First-principles data

Task: estimate the DFT-r2SCAN result for Al₅InPSb₅ (space group P3m1).
Answer: theoretical density 4.272 g/cc, average nearest-neighbor distance 2.613 Å, lattice constant a 4.332 Å, lattice parameter c 21.28 Å and average Al-site bond length (4 nearest neighbors) 2.636 Å

Q: What does r2SCAN+D3(BJ) give for SnSeTe (space group P-3m1)?
A: The theoretical density is 6.509 g/cc, the average nearest-neighbor distance is 2.922 Å, the lattice constant a is 3.968 Å, the lattice parameter c is 24.34 Å and the average Sn-site bond length (6 nearest neighbors) is 2.938 Å.

Task: estimate the DFT-r2SCAN result for Ti5Mo (space group Amm2).
Answer: theoretical density 5.513 g/cc, average nearest-neighbor distance 2.746 Å, lattice constant a 4.507 Å, b 3.225 Å, lattice parameter c 13.89 Å and average Mo-site bond length (14 nearest neighbors) 2.961 Å

Task: estimate the r2SCAN+rVV10 result for MnNi₄Te₆Zr (space group Pm) (remark: doubtful).
Answer: theoretical density 6.784 g/cc, average nearest-neighbor distance 2.552 Å, lattice constant a 7.395 Å, b 3.873 Å, lattice parameter c 10.16 Å and angle β between the conventional lattice vectors a and c 105.3 deg

Task: estimate the DFT-r2SCAN result for Al₄CuNi₃ (space group Pmmm).
Answer: theoretical density 6.022 g/cc, average nearest-neighbor distance 2.475 Å, lattice constant a 2.884 Å, b 4.073 Å, lattice parameter c 8.160 Å and average Ni-site bond length (14 nearest neighbors) 2.658 Å

Task: estimate the r2SCAN+D3(BJ) result for AlGaO₃ (space group Cmc2₁).
Answer: theoretical density 4.915 g/cc, average nearest-neighbor distance 1.831 Å, lattice constant a 2.978 Å, b 13.80 Å, lattice parameter c 4.757 Å and avg. 1NN shell distance (O site) 1.907 Å

When Cu3TaS4 (P-43m) is measured, a = 5.519 Å (powder, X-ray diffraction).
Q: What does DFT-PBEsol give for sulvanite-type copper tantalum sulfide?
A: The theoretical density is 5.132 g/cc, the average nearest-neighbor distance is 2.321 Å, the lattice constant a is 5.448 Å and the average Ta-site bond length (4 nearest neighbors) is 2.308 Å.

Q: What does DFT-r2SCAN give for BaIn₈Rh₄Ru₂Sr (space group P2/m)?
A: The theoretical density is 8.281 g/cc, the average nearest-neighbor distance is 2.826 Å, the lattice constant a is 7.796 Å, the b is 4.498 Å, the lattice parameter c is 10.38 Å and the angle β between the conventional lattice vectors a and c is 104.4 deg.

Q: What does DFT-r2SCAN give for NiAgSn8 (space group C222)?
A: The theoretical density is 7.641 g/cc, the average nearest-neighbor distance is 2.727 Å, the lattice constant a is 6.453 Å, the b is 11.61 Å, the lattice parameter c is 6.476 Å and the average Ag-site bond length (8 nearest neighbors) is 2.911 Å.

Task: estimate the r2SCAN+rVV10 result for HfMoSe₆Zr (space group P312).
Answer: theoretical density 6.425 g/cc, average nearest-neighbor distance 2.622 Å, lattice constant a 6.358 Å, lattice parameter c 6.197 Å and average Mo-site bond length (6 nearest neighbors) 2.610 Å

Q: What does DFT-r2SCAN give for GeO₄W (space group P4/mmm)?
A: The theoretical density is 9.216 g/cc, the average nearest-neighbor distance is 2.100 Å, the lattice constant a is 3.428 Å, the lattice parameter c is 4.914 Å and the average W-site bond length (4 nearest neighbors) is 2.095 Å.

Q: What does DFT-PBEsol give for CoGe₂V₃ (space group P3m1)?
A: The theoretical density is 7.804 g/cc, the average nearest-neighbor distance is 2.457 Å, the lattice constant a is 4.178 Å, the lattice parameter c is 10.05 Å and the avg. 1NN shell distance (V site) is 2.669 Å.